(11-20) TlAsF6 surface (R-3), slab thickness = 7.6 Å by HSE06 → mean nearest-neighbor separation 1.894 Å, vertical distance between the film's topmost and bottommost nuclei 6.435 Å, shortest interatomic contact 1.726 Å
Nb3W3Mo2 (Immm), (010) surface, 9.0 Å film by HSE06 → average DOS within approximately ±0.2 eV of the Fermi level 0.486 states/eV per atom
TaNb3O10 (Pm) by BLYP → E_f -2.9 eV atom⁻¹
HfTiGe (P31m), Va_Ti⁰, calculated in a cell of 27 atoms by SCAN+rVV10 → average DOS within approximately ±0.4 eV of the Fermi level 0.744 states/eV per atom
Hf3AlCN (P-3m1), B_C, 1-in-8 replacement by HSE06 (remark: doubtful: it includes the strain energy of another functional's geometry) → substitution energy E_sub 1.3 eV
MnFe2PdNi2 (P4mm) by MACE-MPA-0 (machine-learned potential) → atomic volume 13 Å3/atom
Mg4GaSn3 (P4/mmm), neutral Sn vacancy (site 2 of 2), 32-atom cell, from the pure elements by PET-MAD-S 1.6 (machine-learned potential) → ΔEf 0.5 eV
Ir2CoZn, slab model of the (110) surface, approximately 8 Å thick, with Fe on the outermost Co sites by r2SCAN → average DOS within approximately ±0.2 eV of the Fermi level 0.774 states/eV per atom, electron spin polarization in an energy window around EF -12.81 %, highest spin moment of any atom 3.243 Bohr magnetons
SbSeCl (C2/m), two-dimensional crystal, layer count 4 by r2SCAN+D3(BJ) → effective mass of electrons 0.30 m_e
Mg2Zn2Se3Te (Cm), (010) surface, 8.3 Å film by HISS (remark: doubtful: it includes the strain energy of another functional's geometry) → surface energy γ 0.4 J/m²
(100) LaPtRhGe2 surface (P4/nmm), slab thickness = 8.5 Å by r2SCAN → surface energy γ 1.3 J/m²
MgNi2Si2 (I4/mmm), Zn_Si, 1-in-10 replacement by HSEsol → average DOS within approximately ±0.4 eV of the Fermi level 0.348 states/eV per atom
TiHf2NbO8 (Cmm2), Nb_Hf⁰ (site 1 of 2), calculated in a cell of 24 atoms by HISS → net spin magnetic moment per cell 1 Bohr magnetons, highest spin moment of any atom 0.752 Bohr magnetons
(100) Ca2Pb surface (Pnma), slab thickness = 11.0 Å by HSE06 → ionisation energy 2.9 eV
TiTaNbRh (F-43m) by PBEsol → average DOS within approximately ±0.4 eV of the Fermi level 0.848 states/eV per atom
Cu4TiTe4 (I-42m), neutral Ti vacancy, 36-atom cell by M06-SX → calculated largest gap near EF 0.779 eV, calculated HOMO-LUMO energy gap ΔEHL 0.000 eV, net spin magnetic moment per cell 1.959 Bohr magnetons, highest spin moment of any atom 0.197 Bohr magnetons
In4B4P2Sb5As (Fmm2) by r2SCAN → mean nearest-neighbour (NN) distance of arsenic for a coordination number of 2 2.193 Å
NbMnRh6 (P4/mmm), Va_Rh⁰ (site 2 of 2), vs. pure elements, 32 atoms/cell by SevenNet-0 (machine-learned potential) → ΔEf 1.6 eV
Hf3TiS8 (P2), Sn substituting for Hf (site 2 of 3), 1 in 6 by HISS → calculated largest gap near EF 1.312 eV, calculated HOMO-LUMO energy gap ΔEHL 1.312 eV
Au2GaSn2 (Cmc21), Al_Ga, 1-in-6 replacement by r2SCAN+D3(BJ) → average DOS within approximately ±0.4 eV of the Fermi level 0.267 states/eV per atom
(11-20) SrHOCl surface (P63mc), slab thickness = 6.2 Å by r2SCAN → ionisation energy 5.9 eV
Hf2TaSe6, Va_Se⁰ in a sheet, calculated in a cell of 36 atoms by r2SCAN (remark: doubtful: the average over energy may be far from the value at the Fermi level itself, and can even change the other way) → average DOS within approximately ±0.4 eV of the Fermi level 0.435 states/eV per atom
Ga4Al2N5P (R3), As_N (site 3 of 3), 1-in-10 replacement by PBEsol+D3(BJ) (remark: doubtful: it includes the strain energy of another functional's geometry) → substitution energy E_sub 2.6 eV
TaW4Si10 (I4/mmm), Re substituting for W (site 1 of 2), 25% Re by TM → average DOS within approximately ±0.4 eV of the Fermi level 0.226 states/eV per atom
(100) Ba2MgBi2 surface (Cmc21), slab thickness = 5.0 Å by HSEsol → calculated minimum direct energy gap 1.413 eV
ordered Mg0.75Zn0.25Pt (C2/m), Ca_Mg (next to 8 Pt and 4 Zn), 1-in-12 replacement by LDA (remark: doubtful: it includes the strain energy of another functional's geometry) → substitution energy E_sub 0.6 eV
YTlGeBr6, slab model of the (11-20) surface, about 14 Å thick, orientation given in the ordered crystal's axes, with chlorine in place of the outermost bromine by LDA → calculated band gap 3.3 eV
zinc-blende GaP, Ru_Ga, 1-in-27 replacement by r2SCAN+rVV10 (remark: doubtful: the moment doesn't fit the electron count, so bands are partly filled on this k-mesh) → net spin magnetic moment per cell 0.750 Bohr magnetons, highest spin moment of any atom 0.357 Bohr magnetons
SmOBr (P4/nmm) by PBEsol → E_f -2.7 eV atom⁻¹ [observed: formation enthalpy = -941.3 kJ/mol, or -3.252 eV per atom (with estimated heat capacities, at 298 K, by Knudsen effusion)]
BiSbOS2 (Cm) by PBEsol → E_f -0.7 eV atom⁻¹
C15 TaCo2 (Fd-3m), Cr_Ta, 1-in-8 replacement by SevenNet-l3i5 (machine-learned potential) → substitution energy E_sub 0.9 eV
MoN (P63/mmc), Na_Mo (site 1 of 2), 25% Na doping by r2SCAN → average DOS within approximately ±0.4 eV of the Fermi level 0.178 states/eV per atom